* orthorhombic ZnMgS2 (Pnma): HISS calculated smallest direct gap 4.259 eV
* CdK2GeSe4, (100)-oriented film, about 8 Å thick (on the ordered crystal's own axes), with S for the outermost Se: HISS+SOC calculated smallest direct gap 3.190 eV
* rhombohedral SnZrHfS6 (R3), two-dimensional structure, 2 layers: HSE12 calculated smallest direct gap 2.248 eV
* In2PBi (I-42d), (110) surface, 6.7 Å film: HSE06 hybrid DFT calculated smallest direct gap 1.000 eV
* monoclinic W2STe3 (Pm), two-dimensional structure, 1 layer: r²SCAN+D3(BJ) (remark: doubtful: the gap is so narrow that the bands may be crossed or inverted) calculated smallest direct gap 0.119 eV
* m-HfO2: HSE06 hybrid DFT calculated smallest direct gap 5.795 eV [measured: smallest direct gap 5.61 eV (monoclinic, powder, 300 K, diffuse reflectance)]
* orthorhombic MgCaSb2 (Pmmn), (100) facet, 4.4 Å film: HISS calculated smallest direct gap 1.091 eV
* monoclinic LaSeO3F (P2_1/m), (010) facet, 7.4 Å film: HSE12s (remark: doubtful: the cells may differ in a second way, such as a distortion that only some of them made, so their differences needn't come from the stated change) calculated smallest direct gap 6.102 eV
* Pb2HgS3 (C2/m), (100) surface, 12.0 Å film: HSE06 hybrid DFT calculated smallest direct gap 1.845 eV
* Cs2MgCl4 (I4/mmm): HSE06 hybrid DFT calculated smallest direct gap 6.345 eV
* paratellurite (TeO2), (101) facet, 8.1 Å film: HISS calculated smallest direct gap 3.994 eV [measured: bulk TeO2 (alpha-TeO2 (paratellurite), P41212): smallest direct gap 3.79 eV (powder, diffuse reflectance spectroscopy)]
* monoclinic ZnCd3Se3Te (Cm): HSE06 hybrid DFT calculated smallest direct gap 1.317 eV